| Formula | Symmetry | Case | Method | Result | measured |
|---|---|---|---|---|---|
| Cs5GeO3(NH)(NH2) | #12 | - | HSE | calculated min. direct gap 3.04 eV | - |
| SbF3 | Cm | no spin | r²SCAN+rVV10 | calculated min. direct gap 5.62 eV | - |
| potassium oxide (K2O) | #129 | - | HSE | calculated min. direct gap 3.27 eV | - |
| HfSi2N4 | #64 | - | r²SCAN | calculated min. direct gap 1.40 eV | - |
| MgBeO2 | P41212 | - | r²SCAN | calculated min. direct gap 5.25 eV | - |
| potassium strontium silicide (K2Sr3Si8) | #1 | non-spin-polarized | r²SCAN | calculated min. direct gap 1.42 eV | - |
| Fr2KSb | P4/nmm | - | HSE | calculated min. direct gap 1.05 eV | - |
| In2GeSe5 | #36 | - | r²SCAN+rVV10 | calculated min. direct gap 1.49 eV | - |
| barium indium oxide (Ba8In6O17) | #12 | - | HSE | calculated min. direct gap 1.67 eV | - |
| phosphorus pentoxide (P2O5) | #15 | - | r²SCAN | calculated min. direct gap 5.99 eV | - |
| Mg4HfN4 | R-3m | - | r²SCAN | calculated min. direct gap 2.34 eV | - |
| lanthanum molybdenum oxide (La2MoO6) | #4 | non-spin-polarized | r²SCAN | calculated min. direct gap 2.57 eV | La2MoO6 (I-42m): band gap = 3.65 eV (powder, absorption edge from reflection spectrum) |
| K2PtCl6-type potassium hexahydridosilicate | - | - | HSE | calculated min. direct gap 3.57 eV | - |
| Ca2Mg3CdNiS7 | #160 | - | r²SCAN | calculated min. direct gap 1.55 eV | - |
| BaPF | P21/m | - | HSE | calculated min. direct gap 0.73 eV; calculated band gap in the presence of spin-orbit coupling 0.73 eV | - |
| silver manganese gallium telluride (AgMn2GaTe4) | #5 | - | HSE | calculated min. direct gap 1.44 eV; calculated band gap in the presence of spin-orbit coupling 1.29 eV | - |
| copper iron oxide (Cu5FeO4) | #119 | - | HSE | calculated min. direct gap 2.50 eV; crystallographic density D_x 4.05 g/cc; energy above the convex hull of competing phases 121 meV atom⁻¹ | - |
| In2SnO5 | P-1 | - | r²SCAN+rVV10 | calculated min. direct gap 1.28 eV | - |
| In4As2Se3 | #4 | - | r²SCAN+rVV10 | calculated min. direct gap 1.09 eV | - |
| delafossite copper indium oxide | - | - | r²SCAN+U+rVV10 | calculated min. direct gap 1.66 eV | - |
| Ca3TeSe2 | P21/m | - | r²SCAN | calculated min. direct gap 2.04 eV | - |
| Ca3Nb4O12F2 | R-3m | - | HSE | calculated min. direct gap 4.53 eV | - |
| arsenic pentafluoride (AsF5) | #87 | - | HSE | calculated min. direct gap 6.95 eV | - |
| Ga2TeSe | Cm | - | HSE | calculated min. direct gap 1.26 eV | GaTe0.5Se0.5 (alloy, monoclinic, C2/m): band gap = 1.8 eV (nanostructure, photoluminescence) |